{"compound": "AlPt2TiCa", "space_group": "I-4m2", "method": "DFT (r2SCAN)", "average volume per atom [A^3/atom]": 19.3}
{"compound": "In4ScLuS8", "space_group": "C2/m", "method": "DFT (r2SCAN)", "average volume per atom [A^3/atom]": 23.9}
{"compound": "fluorite thorium oxide", "method": "DFT-PBEsol", "average volume per atom [A^3/atom]": 14.3, "experiment": "volume 14.57 Å³/atom (diffraction)"}
{"compound": "Pb2AgLiI6", "space_group": "R3", "system": "at 4 GPa", "method": "PET-OMat-S (machine-learned potential)", "average volume per atom [A^3/atom]": 33.4}
{"compound": "ZrCu2Te3", "space_group": "C2/m", "system": "at 4 GPa", "method": "DFT-PBEsol", "average volume per atom [A^3/atom]": 22.4}
{"compound": "Nb2HfSi2C5", "space_group": "R3m", "method": "PET-OMat-S (machine-learned potential)", "average volume per atom [A^3/atom]": 13.2}
{"compound": "Zn2MgO3", "space_group": "I-4m2", "system": "at 15 GPa", "method": "rigid-ion Morse (force field)", "average volume per atom [A^3/atom]": 10.8}
{"compound": "ZnMnGe", "space_group": "P4/nmm", "method": "hybrid DFT (HSE06)", "remark": "not the ground state", "average volume per atom [A^3/atom]": 17.1}
{"compound": "Mo4STe7", "space_group": "P3m1", "system": "-1% uniaxial strain parallel to [0001]", "method": "DFT (LDA)", "average volume per atom [A^3/atom]": 22.6}
{"compound": "Cu2Hf", "space_group": "P6/mmm", "method": "r2SCAN+SOC", "average volume per atom [A^3/atom]": 14.8}
{"compound": "MnP-type nickel monosilicide", "system": "+1% uniaxial strain parallel to [100]", "method": "HSE12", "average volume per atom [A^3/atom]": 11.7, "experiment": "unstrained NiSi (Pnma): volume 12.10 Å³/atom (diffraction)"}
{"compound": "CdZnGeSe4", "space_group": "I-4", "method": "DFT (r2SCAN)", "average volume per atom [A^3/atom]": 26.6}